{"compound": "8H-ZnS", "experiment": "volume = 19.71 Å³/atom (8-layer polytype, diffraction)", "method": "DFT (PBE)", "V/N [Å3/atom]": 20.2}
{"compound": "AlIn5N6", "space_group": "R3", "system": "(0001)-plane biaxial strain: -1.2%", "method": "PET-OMAD-S (machine-learned potential)", "V/N [Å3/atom]": 14.3}
{"compound": "WTiN2", "space_group": "P4/mmm", "method": "DFT (PBE)", "V/N [Å3/atom]": 9.9}
{"compound": "ordered Hf0.6Zr0.4N", "space_group": "R-3m", "system": "(0001)-plane biaxial strain: -0.75%", "method": "MACE-MPA-0 (machine-learned potential)", "V/N [Å3/atom]": 11.8}
{"compound": "FeB", "space_group": "Pnma", "system": "+2.4% uniaxial strain parallel to [010]", "experiment": "unstrained FeB (Pnma): volume = 8.23 Å³/atom (300 K, diffraction)", "method": "DFT (PBEsol)", "V/N [Å3/atom]": 7.8}
{"compound": "Al2YLaO6", "space_group": "Imm2", "method": "DFT (r2SCAN)", "V/N [Å3/atom]": 10.5}
{"compound": "HfSnSr2O6", "space_group": "P4/mmm", "method": "DFT (PBE)", "V/N [Å3/atom]": 14.0}
{"compound": "Ga2Pd2Sm", "space_group": "I4/mmm", "system": "-2.4% uniaxial strain parallel to [100]", "experiment": "unstrained Ga2Pd2Sm (I4/mmm): volume = 18.52 Å³/atom (298 K, diffraction)", "method": "DFT (PBE)", "V/N [Å3/atom]": 19.5}
{"compound": "Ni2LaCaO6", "space_group": "Fm-3m", "method": "DFT (PBEsol)", "V/N [Å3/atom]": 10.5}
{"compound": "ZnCdGeO4", "space_group": "Pmma", "method": "MACE-MPA-0+D3(BJ) (machine-learned potential)", "V/N [Å3/atom]": 12.0}
{"compound": "PbSrBr4", "space_group": "P4/nmm", "system": "under 4 GPa pressure", "method": "r2SCAN+D3(BJ)", "V/N [Å3/atom]": 27.7}
{"compound": "VZrBa2S6", "space_group": "P-3m1", "method": "CHGNet 0.3.0 (machine-learned potential)", "V/N [Å3/atom]": 25.0}
{"compound": "GeS", "space_group": "R3m", "system": "(0001)-plane biaxial strain: -4.5%", "experiment": "unstrained GeS (Pnma): volume = 20.48 Å³/atom (diffraction)", "method": "MACE-MPA-0 (machine-learned potential)", "remark": "doubtful: it relaxed to a cell whose proportions differ from the given one's by over 8%", "V/N [Å3/atom]": 21.2}
{"compound": "LuOCl", "space_group": "P4/nmm", "method": "MACE-MPA-0 (machine-learned potential)", "V/N [Å3/atom]": 15.8}
{"compound": "In6P5As", "space_group": "P3m1", "method": "SevenNet-0 (machine-learned potential)", "V/N [Å3/atom]": 26.8}
{"compound": "HfOS", "space_group": "P2_13", "method": "DFT-LDA", "V/N [Å3/atom]": 14.4}
{"compound": "AlBN2", "space_group": "Pmmn", "method": "rev-vdW-DF2", "V/N [Å3/atom]": 9.5}
{"compound": "ordered W0.5Mo0.5S1.5Se0.5", "space_group": "Cm", "system": "(100)-plane biaxial strain: -2%", "method": "PET-MAD-S 1.6+D3(BJ) (machine-learned potential)", "V/N [Å3/atom]": 17.9}
{"compound": "ordered Nb0.5Ta0.5", "space_group": "P4/mmm", "method": "TPSS", "V/N [Å3/atom]": 18.4}
{"compound": "ZnCu5", "space_group": "P-3m1", "system": "(11-20)-plane biaxial strain: -2.4%", "method": "MACE-MPA-0 (machine-learned potential)", "V/N [Å3/atom]": 12.1}
{"compound": "vacancy-ordered double perovskite Cs2TeCl6", "space_group": "Fm-3m", "system": "-1% biaxial strain in the (001) plane", "experiment": "unstrained Cs2TeCl6 (Fm-3m): volume = 31.65 Å³/atom (diffraction)", "method": "DFT (r2SCAN)", "V/N [Å3/atom]": 32.5}
{"compound": "C", "space_group": "Fd-3m", "experiment": "volume = 5.67 Å³/atom (323 K, diffraction)", "method": "MEAM (force field)", "V/N [Å3/atom]": 5.6}
{"compound": "CdPbS2", "space_group": "P3m1", "method": "PET-OMat-S (machine-learned potential)", "V/N [Å3/atom]": 30.8}
{"compound": "ordered PtGe0.125Si0.875", "space_group": "Pm", "method": "DFT (PBE)", "V/N [Å3/atom]": 15.6}
{"compound": "ThTi2O6", "space_group": "C2/m", "system": "+1% uniaxial strain along [001]", "experiment": "unstrained ThTi2O6 (C2/m): volume = 12.84 Å³/atom (diffraction)", "method": "DFT (PBEsol)", "V/N [Å3/atom]": 12.8}
{"compound": "ordered NiP0.5As0.5", "space_group": "C2/m", "system": "under 6 GPa pressure", "method": "MACE-MPA-0 (machine-learned potential)", "V/N [Å3/atom]": 13.0}
{"compound": "ordered Ba0.5Sr0.5Hf0.5Ti0.5O3", "space_group": "F-43m", "method": "MACE-MPA-0+D3(BJ) (machine-learned potential)", "V/N [Å3/atom]": 13.3}
{"compound": "GaAlNAs", "space_group": "R3m", "method": "DFT (PBE)", "V/N [Å3/atom]": 17.1}
{"compound": "Zn2CdO3", "space_group": "Imm2", "system": "(001)-plane biaxial strain: +1%", "method": "DFT (PBEsol)", "V/N [Å3/atom]": 13.2}
{"compound": "NaCl-type CeTe", "experiment": "volume = 31.95 Å³/atom (diffraction)", "method": "CHGNet 0.3.0 (machine-learned potential)", "V/N [Å3/atom]": 32.1}
{"compound": "Co4NbTi", "space_group": "F-43m", "system": "(110)-plane biaxial strain: -1.5%", "method": "PET-MAD-S 1.6 (machine-learned potential)", "V/N [Å3/atom]": 11.9}
{"compound": "ReRh", "space_group": "P4/mmm", "system": "-1% uniaxial strain along [110]", "method": "PET-OMAD-S (machine-learned potential)", "V/N [Å3/atom]": 13.9}